compound; space group; theory; remark; E_form [eV/atom]; observed
ordered Ba0.5Sr0.5Cd2O3; C2/m; DFT (r2SCAN); doubtful: it includes the strain energy of another functional's geometry; -1.75; -
Pt4NiAl2Ge3; Amm2; DFT-PBEsol; -; -0.42; -
C18H22As2O4; P-1; rVV10; -; -0.24; -
Mg2AgO6I; R3; DFT (r2SCAN); doubtful: two programs disagree under PBEsol; -1.45; -
LaPb; Pm-3m; r²SCAN+rVV10; -; -0.65; -
AuAlS2; R3m; RPA@r²SCAN; -; -0.78; -
CsLaGe2O6; P4/mmm; rSCAN; doubtful: it includes the strain energy of another functional's geometry; -2.18; -
Ru7Pt; P4/mmm; DFT (r2SCAN); -; 0.08; -
InGa5P2As4; P3m1; hybrid DFT (HSE06); doubtful: it includes the strain energy of another functional's geometry; -0.42; -
CdCu3O4; R-3m; DFT-PBEsol; -; -0.59; -
Pt2Si; Fm-3m; DFT-PBEsol; -; -0.73; Pt2Si (I4/mmm): formation enthalpy -190 kJ/mol (298.15 K, calorimetry)
Cs2AgAuCl5F; Fmm2; DFT-PBEsol; -; -1.25; -
Ag2PdF3Br; Amm2; DFT (r2SCAN); -; -1.00; -
Zr6VSb2; P-62m; PET-OMat-S (machine-learned potential); -; -0.44; -
Ta3CaN; Cmcm; MACE-MPA-0 (machine-learned potential); -; -0.04; -
Cu2ZnO4; I41/a; DFT (r2SCAN); -; -0.87; -
Nb3VSi2Sn2; P-6m2; PET-OMat-S (machine-learned potential); -; -0.16; -
ordered Ta1.5Nb0.5Ru; P-1; MACE-MPA-0 (machine-learned potential); -; -0.28; -
Ir4Rh4Zn4Al3Ge; P-42m; PET-OMAD-S (machine-learned potential); -; -0.63; -
In5Ga2As7; R3m; DFT (r2SCAN); -; -0.38; -
TaMnGa; I4mm; DFT-PBEsol; -; -0.13; -
C2N2Te3; Pnma; r²SCAN+D4; doubtful: it includes the strain energy of another functional's geometry; 0.48; -
ordered Hf0.5Ti0.5Se2; C2/m; BEEF-vdW; -; -1.20; -
Ge2Si5C5Sn2; R3m; DFT-PBEsol; -; 0.42; -